Cs2P3Se6 (P21/c): theory against experiment

### Volume
| source | value | notes |
|---|---|---|
| r2SCAN+rVV10 | 31.82 Å³/atom | calculated |
| lab | 31.51 Å³/atom | 100 K, diffraction |